{"compound": "Na₂PrDyO₄", "space_group": "I4̄m2", "method": "r2SCAN", "volume [Å³ per atom]": 15}
{"compound": "BaRuAuP", "space_group": "P4/nmm", "method": "r2SCAN", "formation energy [eV per atom]": -0.9}
{"compound": "Sr₂Ca₆RhAg", "space_group": "Fm3̄m", "method": "r2SCAN", "plasma frequency [eV]": 3.18, "rms Fermi velocity [×10⁵ m/s]": 5.38, "resistivity times mean free path [×10⁻¹⁶ Ω m²]": 27.3, "spin polarisation of current [%]": -24}
{"compound": "Y₃Mg₃Rh₂Ir", "space_group": "P6̄2m", "method": "r2SCAN", "interband ε2 (3 eV)": 13, "interband ε2 (5 eV)": 5.5}
{"compound": "YPSe", "space_group": "Pnma", "method": "r2SCAN", "mean Bader basin volume (Y) [Å³]": 14.6, "mean Bader basin volume (P) [Å³]": 22.1, "mean Bader basin volume (Se) [Å³]": 28.4}
{"compound": "Ca₂Ag", "space_group": "Pnma", "method": "r2SCAN", "colour CIELAB (L*)": 88, "colour CIELAB (a*)": 0.00, "colour CIELAB (b*)": 5, "colour CIELAB (C*)": 5}
{"compound": "Sc₅Rh₄Pt", "space_group": "P4/mmm", "method": "r2SCAN", "mean Bader basin volume (Sc) [Å³]": 10.1, "mean Bader basin volume (Rh) [Å³]": 23.2, "mean Bader basin volume (Pt) [Å³]": 24.6}
{"compound": "K₂CaGeCl₆", "space_group": "R3", "method": "r2SCAN+rVV10", "energy above hull [meV/atom]": 56, "cohesive energy [eV/atom]": 3.63, "density [g/cm³]": 2.39}
{"compound": "Y2MnNiAl4", "space_group": "Amm2", "method": "r2SCAN", "electrons per atom (filled shells, Y 4d)": 2.2, "band centre from the Fermi level (filled shells, Y 4d) [eV]": -2.12, "electrons per atom (filled shells, Mn 3d)": 5.7, "band centre from the Fermi level (filled shells, Mn 3d) [eV]": -2.85, "electrons per atom (filled shells, Ni 3d)": 8.9, "band centre from the Fermi level (filled shells, Ni 3d) [eV]": -2.08}
{"compound": "Y₃Mg₂Pd₂", "space_group": "Cmmm", "method": "r2SCAN", "remark": "metallic, and in good metals electrons carry most of the heat", "bulk over shear modulus": 2.24, "longitudinal sound speed [km/s]": 4.25, "transverse sound speed [km/s]": 2.25, "mean sound speed [km/s]": 2.51, "Debye temperature [K]": 258, "minimum lattice thermal conductivity [W/(m K)]": 0.58}
{"compound": "NiTe₅", "space_group": "Cmmm", "method": "r2SCAN+rVV10", "volume [Å³ per atom]": 29}
{"compound": "Ba₂ZnHfSe₅", "space_group": "Cmc2₁", "method": "HSE06", "computed band gap [eV]": 1.4}
{"compound": "Zr2Ag", "space_group": "P4/nmm", "method": "r2SCAN", "volume [Å³ per atom]": 21, "expt.": "Zr2Ag (I4/mmm): volume 21.08 Å³/atom (diffraction)"}
{"compound": "C17H12Br2N4O2S", "space_group": "P-1", "method": "r2SCAN+rVV10", "mean Bader charge (C) [e]": 0.23, "mean Bader charge (H) [e]": 0.13, "mean Bader charge (O) [e]": -1.25, "mean Bader charge (N) [e]": -0.80, "mean Bader charge (S) [e]": 0.39, "mean Bader charge (Br) [e]": -0.09}
{"compound": "Ba2ScMoO6", "space_group": "I4/mmm", "method": "r2SCAN+U", "distance to the next valence band of its spin [eV]": 1.51}
{"compound": "CoP₃O₉", "space_group": "P2₁2₁2₁", "method": "r2SCAN+U", "electrons per atom (filled shells, Co 3d)": 6.7, "band centre from the valence band top (filled shells, Co 3d) [eV]": -4.65, "electrons per atom (filled shells, P 3p)": 1.1, "band centre from the valence band top (filled shells, P 3p) [eV]": -5.73, "electrons per atom (filled shells, O 2p)": 5.0, "band centre from the valence band top (filled shells, O 2p) [eV]": -2.93}